Computed values

Within r2SCAN, LuF3 in Pm-3m (started as Pm-3m) is found to have a direction-averaged optical dielectric constant of 1.942, a n_avg (long-wavelength limit, mean over directions) of 1.394 and a birefringence Δn (n_e − n_o) of 0.000. In experiments on LuF3 (Pnma), the electronic permittivity is 2.367 (along b, 295 K, polarized infrared reflectance) and the refractive index is 1.525 (at 589 nm). In5PBi2Sb2 in C2/m was studied in r2SCAN, where its formation enthalpy equals 0.0 eV atom⁻¹. Within HSE06, Tl3La3S3TeSe2 in Cm, no. 8 (+5.4% shear deformation between [100] and [010]) is found to have a calculated lowest direct band-gap energy E_dir of 2.517 eV, an E_strained − E_unstrained of 6.678 meV atom⁻¹ and a stress in shear of 1.233 GPa. Within EAM (force field), AgNi3Co2 in P4/mmm, no. 123 (ε_biax = -1.5% in the (001) plane) (remark: without LO-TO splitting) is found to have a highest Γ-point phonon frequency of 299 cm-1. Within r2SCAN, Au2CuAsS4 in I-42m, no. 121 is found to have a density of 6.625 g cm⁻³, an average nearest-neighbour interatomic distance of 2.328 Å, a lattice parameter a of 5.318 Å, a c lattice constant of 11.71 Å and an average nearest-neighbor distance at the 4-coordinate S site of 2.386 Å. Within revPBE0, Pd2RbCs3Te4 in C2, no. 5 (at p = 4 GPa) is found to have a calculated E_g of 1.8 eV. Within PBEsol, Ta2MnO6 in C2/m, no. 12 is found to have a magnetic moment of 0.6 μB/atom. Within PET-OMat-S (machine-learned potential), AlIn4As5 in I-4m2, no. 119 is found to have a c44 of 36.59 GPa, an isotropic Poisson ratio (VRH) of 0.272, a H_V (empirical estimate) of 4.182 GPa, an isotropic aggregate V_P of 4.185 km/s, an isotropic aggregate V_S of 2.341 km/s and a Debye temperature derived from elastic moduli of 254.6 K. Within LDA, Ta2Mo2Se5Te3 in P3m1 is found to have a density of states within about 0.4 eV of the Fermi energy of 0.425 states/eV per atom and a maximum spin magnetic moment on a single atom of 0.000 μB. TlGaCl6 in R-3 was studied in PET-MAD-S 1.6 (machine-learned potential), where its formation enthalpy equals -1.0 eV atom⁻¹. rhombohedral double perovskite TaBiBa2O6 was studied in HSE06, where its formation enthalpy equals -2.6 eV atom⁻¹. Within rev-vdW-DF2, Sc5N4 in R-3m is found to have a density of states within about 0.2 eV of the Fermi energy of 0.293 states/eV per atom. AlNb2C in R-3m, no. 166 (ε_biax = -1.5% in the (0001) plane) was studied in r2SCAN, where its cell volume per atom equals 15 Å³ per atom. AlTiSc2O in P4/mmm, no. 123 was studied in WC, where its density of states within about 0.2 eV of the Fermi energy equals 0.732 states/eV per atom. AuMgCsS2 in Cmme, no. 67 was studied in TASK (remark: doubtful), where its directional harmonic mean hole mass ⟨1/m_h*⟩⁻¹ equals 0.566 m₀. Within r2SCAN, Rb3YBr6 in R-3 (on the lattice of Rb3ScBr6) is found to have an average nearest-neighbour interatomic distance of 2.948 Å and an average nearest-neighbor distance at the 6-coordinate Y site of 2.779 Å. Heusler FeCo2Ge in Fm-3m (+2.4% uniaxial strain along [110]) was studied in r2SCAN, where its magnetic moment equals 1.5 μB/atom. In the lab, unstrained FeCo2Ge (Fm-3m) shows a saturation moment per atom of 1.525 μB (polycrystal, magnetometry). Within r²SCAN+D3(BJ), SnCu2Cl6 in R3, no. 146 (ε_biax = +1.5% in the (0001) plane) is found to have a lattice parameter a of 6.450 Å, a c lattice constant of 17.53 Å, a density of 3.616 g cm⁻³, an average nearest-neighbour interatomic distance of 2.260 Å, a shortest Cl nearest-neighbour distance of 2.227 Å and a longest Cl–neighbour distance in the first coordination sphere of 2.236 Å. MnP-type VS was studied in vdW-DF2, where its cell volume per atom equals 15 Å³ per atom. Experimentally, it has a volume of 14.11 Å³/atom (diffraction). AlGa3NSb3 in Pmm2, no. 25 was studied in r²SCAN+SOC, where its cell volume per atom equals 24 Å³ per atom. Within PET-OMat-S (machine-learned potential), Rh2W in Immm, no. 71 (remark: without LO-TO splitting) is found to have a highest Γ-point phonon frequency of 210 cm-1. Zn2HgCdS4 in P-42m, no. 111 (+1.8% shear deformation between [110] and [001]) was studied in r2SCAN, where its calculated E_g equals 1.4 eV. NbFr2OF5 in I4mm, no. 107 was studied in PBEsol, where its c33 equals 19.75 GPa, its c44 equals 4.74 GPa, its isotropic Poisson ratio (VRH) equals 0.348, its isotropic aggregate V_P equals 1.955 km/s, its isotropic aggregate V_S equals 0.943 km/s and its Debye temperature derived from elastic moduli equals 111.7 K. Zn5Hg2MgSe8 in P3m1, no. 156 (in the unit cell of MgHg2Zn5S8) was studied in M06-2X, where its calculated lowest direct band-gap energy E_dir equals 4.210 eV.